Simulation summary

Within HSE06@PBE, hexagonal LiZnSb (space group P6_3mc) is found to have a calculated lowest direct bandgap of 0.967 eV.
When Au (Fm-3m) is measured, the volume is 16.88 Å³/atom (293 K, diffraction). Within EAM (force field), face-centered cubic Au is found to have an average volume per atom of 17.9 Å^3/atom.
Within GGA-PBEsol, ZrTiSe4 (space group P-4m2) (at 4.5 gigapascals) is found to have a ΔV/V0 of -4.609 %.
Al4P3As (space group R3m) (applied [1-100]–[0001] shear of +4.5%) was studied in GGA-PBE, where its avg. NN distance rNN equals 2.390 Å, its shortest Al nearest-neighbour distance equals 2.384 Å and its maximum distance from Al to its first-shell neighbors equals 2.475 Å.
LiGaSe2 (space group R3m) was studied in PBE+D3(BJ) (remark: doubtful: it includes the strain energy of another functional's geometry), where its formation energy equals -0.80 eV atom⁻¹.
Pt2CuAl (space group P4/mmm) was studied in PET-OMAD-S (machine-learned potential), where its average volume per atom equals 13.6 Å^3/atom.
LaOs3Si2 (space group P6/mmm) (uniaxial strain ε = +1% along [11-20]) was studied in GGA-PBEsol, where its average volume per atom equals 16.7 Å^3/atom.
Within r2SCAN+D3(BJ), NbReS2Se2 (space group P-6m2) (uniaxial strain ε = +1% along [1-100]) is found to have a lattice parameter a of 3.369 Å, a c-axis length of 12.28 Å, a density of 6.947 g/cm³, an avg. NN distance rNN of 2.488 Å, a shortest Re nearest-neighbour distance of 2.404 Å and a maximum distance from Re to its first-shell neighbors of 2.412 Å.
TiSiO4 (space group Cmmm) was studied in HSE06 hybrid DFT, where its calculated band gap Eg equals 2.65 eV.
Within MACE-MPA-0 (machine-learned potential), TlBPAs (space group R3m) (on the lattice of InBPAs) is found to have a lowest zone-center optical phonon frequency (negative if imaginary) of 47.29 cm⁻¹.
Within GGA-PBEsol, Na6GeS (space group P-6m2) (at 4 gigapascals) is found to have a density of states within about 0.2 eV of the Fermi energy of 0.256 states/eV per atom.
Within rev-vdW-DF2, Cd2Si2As3Cl3 (space group Cm) is found to have a density of states within about 0.2 eV of the Fermi energy of 0.159 states/eV per atom.